{"formula": "GaAl4P2N3", "sg": "C2", "xc": "mTASK", "computed lowest direct bandgap [eV]": 2.797}
{"formula": "As2Se3", "sg": "P-3m1", "case": "+1.6% biaxial strain in the (0001) plane", "xc": "mBJ", "computed lowest direct bandgap [eV]": 0.838, "measured": "unstrained As2Se3 (phase not stated): smallest direct gap 2.0 eV (single crystal, 300 K, optical absorption)"}
{"formula": "CsCaLaCl6", "sg": "P312", "case": "on the lattice of CsCaLaBr6", "xc": "hybrid DFT (HSE06)", "computed lowest direct bandgap [eV]": 6.621}
{"formula": "KAg2PS4", "sg": "I-42m", "xc": "CAM-B3LYP+SOC", "computed lowest direct bandgap [eV]": 6.139}
{"formula": "ordered MgSe0.25Te0.75", "sg": "R3m", "case": "-2.4% biaxial strain in the (0001) plane", "xc": "DSH", "computed lowest direct bandgap [eV]": 3.487}
{"formula": "BaPbF6", "sg": "R-3m", "case": "on the lattice of BaSnF6", "xc": "DD-r²SCANH", "computed lowest direct bandgap [eV]": 8.156}
{"formula": "ZrGeO4", "sg": "I41/amd", "case": "+0.5% biaxial strain in the (001) plane", "xc": "r²SCAN+rVV10", "computed lowest direct bandgap [eV]": 5.085}
{"formula": "CdMg2SeTe2", "sg": "C222", "xc": "DD-r²SCANH", "computed lowest direct bandgap [eV]": 2.059}
{"formula": "Ga3PSb2", "sg": "I-4m2", "case": "at 0.5 GPa", "xc": "DFT (PBEsol)", "remark": "doubtful: the gap is so narrow that the bands may be crossed or inverted", "computed lowest direct bandgap [eV]": 0.103}
{"formula": "BeHgS2", "sg": "P-4m2", "xc": "DD-RSH-CAM", "computed lowest direct bandgap [eV]": 2.306}
{"formula": "chalcopyrite MgSiAs2", "sg": "I-42d", "xc": "DFT (LDA)", "computed lowest direct bandgap [eV]": 1.053, "measured": "optical gap 1.83 eV (at an unstated temperature)"}
{"formula": "ordered PbSbO2Br0.5Cl0.5", "sg": "Amm2", "case": "+0.8% uniaxial strain along [001]", "xc": "sX-LDA", "computed lowest direct bandgap [eV]": 2.558}
{"formula": "TiSe2", "sg": "Pbcn", "xc": "hybrid DFT (HSE06)", "computed lowest direct bandgap [eV]": 0.628, "measured": "TiSe2 (P-3c1): band gap 0.09 eV (film, 3 layers, 10 K, ARPES)"}
{"formula": "ordered In0.375Ga0.625P0.25As0.75", "sg": "R3m", "case": "+3.6% shear strain between [1-100] and [0001]", "xc": "r²SCANh", "computed lowest direct bandgap [eV]": 0.793, "E_strain [meV/atom]": 3.401, "σ_shear [GPa]": 1.247}
{"formula": "Cd3Sc3Sb3SeS2", "sg": "Cm", "xc": "hybrid DFT (HSE06)", "computed lowest direct bandgap [eV]": 1.325}
{"formula": "LaCu2BiO2S2", "sg": "P4mm", "case": "on the lattice of LaCu2BiO2Se2", "xc": "hybrid DFT (HSE06)", "computed lowest direct bandgap [eV]": 1.081}
{"formula": "Pb4CdS3Se2", "sg": "I4mm", "xc": "hybrid DFT (HSE06)", "computed lowest direct bandgap [eV]": 1.077}
{"formula": "NaIH6", "sg": "R-3m", "xc": "DFT (PBEsol)", "computed lowest direct bandgap [eV]": 1.390}
{"formula": "ordered Cd0.75Zn0.25Se", "sg": "P-43m", "case": "at 10 GPa", "xc": "hybrid DFT (HSE06)", "computed lowest direct bandgap [eV]": 2.070}
{"formula": "tetragonal rutile SnO2", "case": "+1.5% shear strain between [001] and [110]", "xc": "SOGGA", "computed lowest direct bandgap [eV]": 0.924, "measured": "unstrained SnO2 (rutile, P42/mnm): band gap 3.7 eV (0 K)"}
{"formula": "ordered AlP0.5As0.25Sb0.25", "sg": "Pmm2", "case": "at 0.5 GPa", "xc": "PBE0-1/3", "computed lowest direct bandgap [eV]": 2.461}
{"formula": "AgSnGaF6", "sg": "P312", "case": "-3% biaxial strain in the (11-20) plane", "xc": "hybrid DFT (HSE06)", "computed lowest direct bandgap [eV]": 4.441}
{"formula": "Sn4TiS4Se6", "sg": "P3m1", "case": "+0.75% biaxial strain in the (0001) plane", "xc": "DFT (LDA)", "remark": "doubtful: the gap is so narrow that the bands may be crossed or inverted", "computed lowest direct bandgap [eV]": 0.212}
{"formula": "ordered Cd0.75Zn0.25Se0.75Te0.25", "sg": "Cm", "case": "-1.5% uniaxial strain along [100]", "xc": "hybrid DFT (HSE06)", "computed lowest direct bandgap [eV]": 1.379, "E_strain [meV/atom]": 1.032, "σ_uniaxial (tensile > 0) [GPa]": -0.755}